DFT results

- cubic perovskite SrNbO3 (space group Pm-3m): SevenNet-l3i5 (machine-learned potential) longitudinal speed of sound in a polycrystal 6.878 km/s, transverse speed of sound in a polycrystal 3.545 km/s, elastic Debye temperature 494.0 K
- Pd3Fe (space group Pm-3m), on the lattice of Ni3Fe: EAM (force field) longitudinal speed of sound in a polycrystal 6.706 km/s, transverse speed of sound in a polycrystal 2.639 km/s, elastic Debye temperature 399.2 K
- Ba2PbSnO6 (space group Fm-3m): PBEsol longitudinal speed of sound in a polycrystal 5.520 km/s, transverse speed of sound in a polycrystal 3.193 km/s, elastic Debye temperature 429.3 K
- PbNbO3 (space group Pm-3m): PET-OMat-S (machine-learned potential) longitudinal speed of sound in a polycrystal 5.552 km/s, transverse speed of sound in a polycrystal 2.697 km/s, elastic Debye temperature 375.5 K
- Sn3N4 (space group I-43d): PBE longitudinal speed of sound in a polycrystal 4.673 km/s, transverse speed of sound in a polycrystal 2.613 km/s, elastic Debye temperature 348.9 K
- L12 Pt3Sn: CHGNet 0.3.0 (machine-learned potential) longitudinal speed of sound in a polycrystal 3.781 km/s, transverse speed of sound in a polycrystal 0.876 km/s, elastic Debye temperature 116.5 K
- sphalerite-type CdSe: SevenNet-0 (machine-learned potential) longitudinal speed of sound in a polycrystal 3.424 km/s, transverse speed of sound in a polycrystal 1.559 km/s, elastic Debye temperature 168.4 K; vs experimental value: CdSe (P63mc): longitudinal speed of sound 3.63 km/s, transverse speed of sound 1.54 km/s (single crystal, 300 K, piezoelectrically active shear mode), Debye temperature 181 K
- rock-salt ScN: PBE longitudinal speed of sound in a polycrystal 9.771 km/s, transverse speed of sound in a polycrystal 6.051 km/s, elastic Debye temperature 880.8 K; vs experimental value: Debye temperature 721 K
- Ba2ZrNbO6 (space group Fm-3m): SevenNet-l3i5 (machine-learned potential) longitudinal speed of sound in a polycrystal 6.377 km/s, transverse speed of sound in a polycrystal 3.423 km/s, elastic Debye temperature 462.8 K
- CrMn2Sn (space group Fm-3m): PET-OMat-S (machine-learned potential) longitudinal speed of sound in a polycrystal 3.471 km/s, transverse speed of sound in a polycrystal 2.332 km/s, elastic Debye temperature 314.9 K
- pyrite-type RuO2: MACE-MPA-0 (machine-learned potential) longitudinal speed of sound in a polycrystal 7.725 km/s, transverse speed of sound in a polycrystal 3.961 km/s, elastic Debye temperature 612.6 K; vs experimental value: RuO2 (P42/mnm): Debye temperature 650 K (calorimetric, heat capacity at 0.54-10 K)
- cubic BaTiO3 (space group Pm-3m): rigid-ion Morse (force field) longitudinal speed of sound in a polycrystal 6.807 km/s, transverse speed of sound in a polycrystal 3.812 km/s, elastic Debye temperature 539.7 K; vs experimental value: BaTiO3 (P4mm): longitudinal speed of sound 5.47 km/s (ceramic, poled, along poling axis), transverse speed of sound 3.03 km/s (293 K, sample density 5.5 g/cm3)